{"compound": "MoWS2Se2", "space_group": "P3m1, No. 156", "system": "uniaxial strain ε = -1% along [11-20]", "method": "PBE+D3(BJ)", "remark": "doubtful: the gap is so narrow that the bands may be inverted", "electron effective mass [mₑ]": 0.65}
{"compound": "Sr2TiSnO6", "space_group": "P4/mmm", "method": "PBE", "cell parameter a [Å]": 5.681, "c-axis length [Å]": 4.035, "volumetric mass density [g/cc]": 5.582, "average distance from each atom to its closest neighbor [Å]": 2.154}
{"compound": "anatase titanium dioxide", "space_group": "I4_1/amd, No. 141", "system": "(001)-plane biaxial strain: -2.4%", "method": "Buckingham (force field)", "elastic strain energy [meV per atom]": 18.23, "mean biaxial stress (tension positive) [GPa]": -10.90}
{"compound": "CdZn3S3Se", "space_group": "Cm", "system": "+0.8% biaxial strain in the (001) plane", "method": "PBE", "ε(0)": 10.0}
{"compound": "WTiN2", "space_group": "Pmm2, No. 25", "method": "r²SCAN", "formation enthalpy [eV/atom]": -1.20}
{"compound": "Na3AsSe4", "space_group": "P-42_1c, No. 114", "method": "HSE06@PBE", "calculated minimum direct energy gap [eV]": 1.364}
{"compound": "Pt3Cd", "space_group": "Pm-3m, No. 221", "method": "MACE-MPA-0 (machine-learned potential)", "bulk elastic modulus [GPa]": 171}
{"compound": "Ga2Al2N3Sb", "space_group": "Pm", "method": "PET-MAD-S 1.6 (machine-learned potential)", "remark": "without LO-TO splitting", "top zone-centre optical mode [1/cm]": 800}
{"compound": "SnCrCaO5", "space_group": "C2/c, No. 15", "method": "PBE+U", "calculated gap between occupied and unoccupied bands at the sampled k-points (may overestimate the band gap, reported as 0 below 0.1 eV) [eV]": 0.60}
{"compound": "SnHf3O8", "space_group": "P-4m2, No. 115", "method": "RPBE", "calculated minimum direct energy gap [eV]": 2.799}
{"compound": "CaBaF4", "space_group": "P4/mmm, No. 123", "system": "(001)-plane biaxial strain: +2%", "method": "MACE-MPA-0 (machine-learned potential)", "elastic strain energy [meV per atom]": 4.882, "mean biaxial stress (tension positive) [GPa]": 2.203}
{"compound": "MnBiS3", "space_group": "C2/m, No. 12", "method": "optB88-vdW", "formation enthalpy [eV/atom]": -0.65}
{"compound": "rock-salt lanthanum phosphide", "space_group": "Fm-3m, No. 225", "method": "RPBE", "volume per atom [A^3/atom]": 28.3, "experiment": "volume = 27.34 Å³/atom (diffraction)"}
{"compound": "Al2PAs", "space_group": "P-4m2", "method": "GFN1-xTB (tight binding)", "configurational energy (R3m ordering taken as zero) [meV per atom]": -2.414}
{"compound": "Cd2SSe", "space_group": "P3m1, No. 156", "method": "PW91", "volume per atom [A^3/atom]": 27.6}
{"compound": "FeZn13", "space_group": "C2/m", "system": "+2% biaxial strain in the (001) plane", "method": "LDA", "magnetization M [μB per atom]": 0.03}
{"compound": "HfO2 (hafnium oxide)", "space_group": "P-3m1, No. 164", "method": "PBE+D3(BJ)", "cell parameter a [Å]": 3.227, "c-axis length [Å]": 4.633, "volumetric mass density [g/cc]": 8.364, "average distance from each atom to its closest neighbor [Å]": 2.098, "distance from hafnium to the closest atom in its first coordination shell [Å]": 2.098, "maximum first-shell bond length around hafnium [Å]": 2.098, "experiment": "HfO2 (phase not stated): density = 10.2 g/cm³"}
{"compound": "CoAlRuTa", "space_group": "Pmmm, No. 47", "method": "LDA", "formation enthalpy [eV/atom]": -0.48}
{"compound": "rhombohedral KNbO3", "space_group": "R3m", "method": "r²SCAN", "cell parameter a [Å]": 5.680, "c-axis length [Å]": 6.984, "volumetric mass density [g/cc]": 4.595, "experiment": "KNbO3 (Amm2): density = 4.59 g/cm³ (298 K)"}
{"compound": "VCrAs2Cl2", "space_group": "P-6m2, No. 187", "system": "uniaxial strain ε = -1% along [11-20]", "method": "rev-vdW-DF2", "remark": "doubtful", "N(E) within ~0.4 eV of EF [states/eV per atom]": 0.620, "elastic strain energy [meV per atom]": -0.220, "uniaxial normal stress (compression negative) [GPa]": -0.586}
{"compound": "Sn3Ge4Si3", "space_group": "Cm, No. 8", "system": "(001)-plane biaxial strain: -3%, cell clamped out of plane", "method": "PBEsol", "N(E) within ~0.2 eV of EF [states/eV per atom]": 0.119, "elastic strain energy [meV per atom]": 23.04, "mean biaxial stress (tension positive) [GPa]": -5.035}
{"compound": "Zn2Mg2SSe3", "space_group": "P3m1, No. 156", "system": "(0001)-plane biaxial strain: -0.5%", "method": "PBE0@PBE", "calculated energy gap [eV]": 3.66}
{"compound": "Ga3N2Sb", "space_group": "P3m1, No. 156", "method": "LDA+SOC", "remark": "doubtful: the k-mesh, or the interpolation on it, may be too coarse", "N(E) within ~0.2 eV of EF [states/eV per atom]": 0.185}
{"compound": "MgZn5As4", "space_group": "P-42m", "method": "PBE", "volume per atom [A^3/atom]": 21.5}